DFT results

Task: estimate the DFT-PBEsol result for RuSi2 (space group Fm-3m, No. 225) (on the lattice of CoSi2) (remark: without LO-TO splitting).
Answer: top zone-centre optical mode 397 cm⁻¹

Task: estimate the rVV10 result for H7ReSr3 (space group P63/mmc, No. 194).
Answer: calculated electronic band gap 0.55 eV

Task: estimate the SevenNet-l3i5 (machine-learned potential) result for Al2GaInO6 (space group R3, No. 146) (-1.6% uniaxial strain along [0001]).
Answer: E_strain 2.213 meV per atom and applied uniaxial stress (σ > 0 for tension) -4.373 GPa

Task: estimate the DFT-PBEsol result for Al4NiPt3 (space group R3, No. 146).
Answer: lattice constant a 6.806 angstrom, c-axis lattice parameter 8.313 angstrom, theoretical density 11.23 g cm⁻³ and mean NN distance 2.508 angstrom

Task: estimate the DFT-PBE result for CoCuPd (space group P-3m1, No. 164).
Answer: calculated electronic band gap 0.00 eV

Q: What does DFT-PBE give for NV (space group Fm-3m, No. 225) (on the lattice of NbN) (remark: doubtful)?
A: The density of states within about 0.2 eV of the Fermi energy is 1.306 states/eV per atom.

In the lab, CdO (Fm-3m) shows a volume of 12.94 Å³/atom (diffraction).
Q: What does optB88-vdW give for CdO (space group Fm-3m, No. 225)?
A: The mean atomic volume is 13.5 Å³/atom.

Task: estimate the DFT-HSE06 result for Mg2CrMoO8 (space group Amm2) (remark: doubtful: the run may have ended in a false, metastable or unconverged electronic or spin state).
Answer: calculated Eg (direct) 3.889 eV

Q: What does DFT-PBEsol give for CuIn2Ni3 (space group P-6m2, No. 187)?
A: The density of states within about 0.2 eV of the Fermi energy is 0.523 states/eV per atom.

Q: What does DFT-PBE give for Ga2S2Te (space group I41md, No. 109)?
A: The calculated electronic band gap is 2.00 eV.

Q: What does DFT-r2SCAN give for CoNiSi4 (space group C2/m, No. 12) (-2.4% biaxial strain in the (001) plane, other dimensions held)?
A: The density of states within about 0.4 eV of the Fermi energy is 0.154 states/eV per atom.

Q: What does MS2 give for PtS4W (space group P2/m, No. 10) (remark: doubtful: it includes the strain energy of another functional's geometry)?
A: The ΔEf is -0.26 eV atom⁻¹.